Computed values

NaCl-type tin monoarsenide by r²SCAN -> calculated band gap 0.00 eV
BeCd3Se4 (P-43m, No. 215) by HSE -> calculated band gap 2.12 eV
CuSr2O2Cl (R-3m, No. 166) by HSE06+D3 -> calculated band gap 4.23 eV
SrZnO2 (strontium zincate) (Pnma, No. 62) by HSE -> calculated band gap 3.84 eV; vs lab value: SrZnO2 (Pnma): band gap 3.95 eV (nanostructure, optical absorption edge)
In2ZnO2F4 (P4_2/mnm, No. 136) by HSE -> calculated band gap 3.12 eV
Hg2Sb2O7 (mercury pyroantimonate) (C2/c, No. 15) by HSE -> calculated band gap 1.63 eV
ZrSn2O6 (Cmmm) by DD-RSH-CAM with spin-orbit coupling -> calculated band gap 4.55 eV
Zn2Mg3Ba (P6/mmm, No. 191) by r²SCAN -> calculated band gap 0.00 eV
LiPd2Cu2 (I4/mmm) by r²SCAN -> calculated band gap 0.00 eV
OF2 (oxygen difluoride) (Aea2, No. 41) by HSEsol -> calculated band gap 6.42 eV
MgGe3O6 (P312, No. 149) by HSE -> calculated band gap 4.12 eV
SnInNaP2 (R3m, No. 160) by HSE -> calculated band gap 0.96 eV
Mg6As3P (P4_2/nmc, No. 137) by HSE -> calculated band gap 1.91 eV
ThBeO3 (Pm-3m, No. 221) by r²SCANh -> calculated band gap 4.01 eV
CuK3O2 (Ibam, No. 72) by r²SCAN+U -> calculated band gap 2.14 eV
BaB2O4 (R3c) by HSE -> calculated band gap 6.54 eV; vs lab value: band gap 6.24 eV (β, single crystal, 298 K, indirect, optical absorption edge)